formula	space group	system	theory	remark	result	experiment
NiPt3Fe4 (1 1 0)	P4/mmm	d_slab = 9.4 Å	HSEsol	doubtful: it includes the strain energy of another functional's geometry	specific surface energy 2.3 J m-2	-
FeSb2O6 (1 0 0)	P4_2/mnm	d_slab = 9.4 Å	r²SCAN	doubtful	spin polarisation of the electronic states near the Fermi level -54.37 %	-
Ag2Sr	C2/c	-	r²SCAN	-	mean atomic volume 26 Å³/atom	Ag2Sr (Imma): volume 25.57 Å³/atom (diffraction)
Cu2Sn3	-	(0001) film, about 8 Å thick, with Ag for the outermost Cu	r²SCAN	-	work function Φ 3.8 eV	-
IrTiLiSi	F-43m	Mg_{Li}, substitution level 1/16	HSE	doubtful	net magnetic moment of the simulation cell (spin only) 0.250 μ_B; maximum spin magnetic moment on a single atom 0.028 μ_B	-
MoW3S2Se6	P-6m2	-	DD-RSH-CAM	-	calculated largest gap near EF 1.238 eV; calculated energy gap between occupied and unoccupied states 1.238 eV	-
InCr4CoSe8	I-4m2	-	HSE	-	N(E) within ~0.4 eV of EF 0.256 states/eV per atom; spin polarisation of the electronic states near the Fermi level 89.74 %; maximum spin magnetic moment on a single atom 3.271 μ_B	-
CuRh4Zr5 (1 1 0)	P4/mmm	d_slab = 9.3 Å	HISS	-	work function Φ 3.9 eV	-
AlCrTiC	P-6m2	-	MACE-MPA-0 (machine-learned potential)	-	polycrystalline shear modulus in the Voigt-Reuss-Hill approximation 104.6 GPa; Young's modulus (Voigt–Reuss–Hill average) 257.1 GPa; elastic stiffness constant C11 288.3 GPa; elastic stiffness constant C12 84.34 GPa; elastic stiffness constant C13 97.80 GPa; elastic stiffness constant C33 283.3 GPa	-
Nb2Y2C3	P-1	N_{i}^{0}, 35-atom simulation cell, with respect to the elemental phases	r²SCAN	-	formation enthalpy -2.7 eV	-
RbScTl2Cl6	R3	Ni substituting for Tl (site 1 of 2), 1 in 6	BEEF-vdW	doubtful: it includes the strain energy of another functional's geometry	ΔE_sub 2.9 eV	-
Co2TmB2C	I4/mmm	-	MS0	-	calculated band gap 0.0 eV	-
In2Ti6N (10-10)	P-3m1	d_slab = 20.4 Å	r²SCAN	-	nearest-neighbor distance averaged over all atoms 2.265 Å; slab thickness d between the centres of the outermost atoms 18.98 Å; closest atom–atom distance 2.012 Å	-
Ni4Pt3	R3m	-	GGA-PBEsol	-	lattice constant a 2.655 Å; lattice parameter c 43.83 Å	-
Mn8Ge	I4/mmm	-	GGA-PBEsol	-	mean atomic volume 11 Å³/atom	-
CuInGa4Se8	P-42m	neutral H interstitial, 28-atom cell, from the pure elements	HSE	doubtful: it includes the strain energy of another functional's geometry	formation enthalpy 1.7 eV	-
InLaCa2S4	P2/m	-	WC	-	formation energy from the elements -1.9 eV/atom	-
ScSbSe	-	(110) film, about 11 Å thick (on the ordered crystal's own axes), with Al for the outermost Sc	GGA-PBEsol	-	work function Φ 3.9 eV	-
NiPt2Cs2Se4	Fmmm	-	HSE12s	-	calculated lowest direct band-gap energy E_dir 2.401 eV	-
Sr2RuRhSi2	P-4m2	neutral Rh-on-Si antisite, 24-atom cell	HISS	-	N(E) within ~0.4 eV of EF 0.349 states/eV per atom	-
Al3Ru2	I4/mmm	-	HSE	-	calculated band gap 0.0 eV	-
CdSr2TeO6	C2/m	v_{O}^{0} (3-fold site), cell size N_atoms = 30	HSE	-	calculated largest gap near EF 2.302 eV; calculated energy gap between occupied and unoccupied states 2.302 eV	undoped CdSr2TeO6 (P21/c): band gap 3.8 eV (powder, diffuse reflectance)
ZnAuNi2	P4/mmm	Cu_{Zn}, substitution level 1/8	r²SCAN	doubtful	ΔE_sub 0.8 eV	-
TiNbV4	F-43m	W substituting for Nb, 1 in 4	HSE	-	ΔE_sub -0.4 eV	-